{"formula": "orthorhombic SiGeO4", "sg": "C2221", "xc": "HSE06@PBE", "calculated band gap [eV]": 6.32}
{"formula": "hexagonal CdTe", "case": "(11-20)-oriented surface, film thickness 6.9 Å", "xc": "optB88-vdW", "calculated band gap [eV]": 1.76, "expt.": "CdTe (P63mc): band gap = 1.47 eV (film, UV-Vis absorption)"}
{"formula": "monoclinic Hf2TiS6", "sg": "C2/m", "xc": "r²SCAN+D3(BJ)", "calculated band gap [eV]": 0.72}
{"formula": "HfZrSe4", "sg": "C2/m", "xc": "HSE", "remark": "doubtful: the step to a band edge, which was taken from another method's bands, may not hold here", "calculated band gap [eV]": 0.75}
{"formula": "monoclinic CdP4", "sg": "P21/c", "case": "(010)-oriented surface, film thickness 5.1 Å", "xc": "revPBE+D3(BJ)", "remark": "doubtful: the cells may differ in a second way, such as a distortion that only some of them made, so their differences needn't come from the stated change", "calculated band gap [eV]": 0.29, "expt.": "bulk CdP4 (monoclinic, P21/c): band gap = 1.15 eV (polycrystal, thermal gap from electrical measurements, resistivity and Hall constant)"}
{"formula": "rhombohedral Cd2Al4S7O", "sg": "R3m", "xc": "SCAN", "calculated band gap [eV]": 1.33}
{"formula": "trigonal MgZnSe2", "sg": "P3m1", "xc": "PBE+D4", "calculated band gap [eV]": 1.66}
{"formula": "rhombohedral NaLiNb2O6", "sg": "R3", "xc": "HSE", "calculated band gap [eV]": 4.51}
{"formula": "tetragonal NaGaSe2", "sg": "I4/mcm", "case": "(101)-oriented surface, film thickness 7.4 Å", "xc": "optB88-vdW", "calculated band gap [eV]": 1.98}
{"formula": "rhombohedral GeBi2Te4", "sg": "R-3m", "case": "free-standing 2D crystal, 2 ML", "xc": "LDA", "calculated band gap [eV]": 0.59, "expt.": "bulk GeBi2Te4 (R-3m): band gap = 0.2 eV (0 K)"}
{"formula": "hexagonal TiReSi", "sg": "P-62m", "case": "(10-10)-oriented surface, film thickness 7.8 Å", "xc": "r²SCAN", "calculated band gap [eV]": 0.00}
{"formula": "fcc Ag", "xc": "PBE+SOC", "calculated band gap [eV]": 0.00, "expt.": "band gap = 0 eV (a metal, no gap)"}
{"formula": "orthorhombic Ge2SSe", "sg": "Pmc21", "case": "free-standing 2D crystal, 1 ML", "xc": "HSE06@PBE", "calculated band gap [eV]": 1.83, "expt.": "bulk Ge2SSe (alloy, Pnma): band gap = 1.38 eV (polarised absorption and photoreflectance)"}
{"formula": "trigonal WMoSe3S", "sg": "P3m1", "xc": "PBE0@PBE", "calculated band gap [eV]": 1.80}
{"formula": "SnSSe", "sg": "P63mc", "case": "sheet, 1 layer", "xc": "HSEsol", "calculated band gap [eV]": 1.60, "expt.": "SnSSe (alloy, P-3m1): band gap = 1.59 eV (nanostructure, diffuse reflectance)"}
{"formula": "diamond cubic Si", "sg": "Fd-3m", "xc": "MS2", "calculated band gap [eV]": 1.06, "expt.": "band gap = 1.11 eV (cubic)"}
{"formula": "orthorhombic tridymite (SiO2)", "sg": "C2221", "case": "(110)-oriented surface, film thickness 4.4 Å", "xc": "HSE06@PBE", "calculated band gap [eV]": 7.40, "expt.": "bulk SiO2 (quartz, P3121): band gap = 9.0 eV (approximate)"}
{"formula": "orthorhombic CsRbSiBrI5", "sg": "Imm2", "case": "(010)-oriented surface, film thickness 11.9 Å", "xc": "HSE06@PBE", "calculated band gap [eV]": 1.13}
{"formula": "orthorhombic CrOBr", "sg": "Pmmn", "xc": "r²SCAN+rVV10", "calculated band gap [eV]": 1.13}
{"formula": "2H-SiC", "sg": "P63mc", "case": "(10-10)-oriented surface, hydrogen-terminated film, 8.0 Å thick", "xc": "r²SCAN", "calculated band gap [eV]": 3.37, "expt.": "bulk SiC (2H, P63mc): band gap = 3.3 eV (indirect)"}
{"formula": "cubic V2CoNi3Sn2", "sg": "Pn-3m", "xc": "AM05", "calculated band gap [eV]": 0.00}
{"formula": "cubic Ta3Nb", "sg": "Fm-3m", "xc": "GGA-PBE", "calculated band gap [eV]": 0.00}
{"formula": "tetragonal TiZrO4", "sg": "I-4m2", "xc": "PBE0", "calculated band gap [eV]": 4.50, "expt.": "TiZrO4 (alloy, Pbcn): band gap = 3.65 eV (diffuse reflectance at room temperature)"}
{"formula": "chalcopyrite MgSiN2", "sg": "I-42d", "case": "(110) surface, 14.7 Å film", "xc": "GLLB-SC", "calculated band gap [eV]": 5.57, "expt.": "bulk MgSiN2 (wurtzite-type superstructure, orthorhombic, Pna21): band gap = 5.6 eV (powder, X-ray absorption and emission spectroscopy)"}
{"formula": "cubic CsCl", "sg": "Pm-3m", "case": "(110)-oriented surface, film thickness 14.0 Å", "xc": "HSE06@PBE", "calculated band gap [eV]": 5.73, "expt.": "bulk CsCl (Pm-3m): band gap = 8.3 eV"}
{"formula": "tetragonal Ni2CuZn3", "sg": "P4/mmm", "case": "(110)-oriented surface, film thickness 5.7 Å", "xc": "GGA-PBEsol", "calculated band gap [eV]": 0.00}
{"formula": "trigonal GeSi2", "sg": "P3m1", "xc": "AM05", "calculated band gap [eV]": 0.52}
{"formula": "cubic Ba2PbHfO6", "sg": "Fm-3m", "xc": "GGA-PBEsol", "calculated band gap [eV]": 2.35}
{"formula": "orthorhombic RbAlO2", "sg": "Pna21", "case": "(010)-oriented surface, film thickness 4.0 Å", "xc": "HSE06@PBE", "calculated band gap [eV]": 3.77}
{"formula": "zinc blende SnC", "case": "(110)-oriented surface, hydrogen-terminated film, 5.4 Å thick", "xc": "HSE06@PBE", "calculated band gap [eV]": 3.06}
{"formula": "ZnCd3Se4", "sg": "I-42m", "case": "sheet, 5 layers", "xc": "LDA", "calculated band gap [eV]": 0.76}
{"formula": "MgZnO2", "sg": "Pmn21", "case": "(100) surface, 9.9 Å film", "xc": "HSE06@PBE", "calculated band gap [eV]": 3.78, "expt.": "Mg0.5Zn0.5O (alloy): band gap = 4.5 eV (film)"}